Simulation summary

Task: estimate the DFT-r2SCAN result for CdAl2Se4 (cadmium aluminum selenide) (space group C2).
Answer: volume 26 Å^3/atom
In the lab, CdAl2Se4 (I-4) shows a volume of 25.20 Å³/atom (diffraction).

Task: estimate the DFT-PBEsol result for Al3GaIn2SbAs5 (space group Cm).
Answer: me* 0.05 m_e